Computed values

At the DFT (LDA) level, theta-Al2O3 (C2/m) shows an average volume per atom of 9.3 Å³ per atom. Measurements on it find a volume of 9.37 Å³/atom (diffraction).
At the DFT (r2SCAN) level, In3Al2Sb2As3 (R3m) (-2% uniaxial deformation along [1-100]) (remark: without LO-TO splitting) shows a highest optical phonon frequency at Γ of 360 cm-1.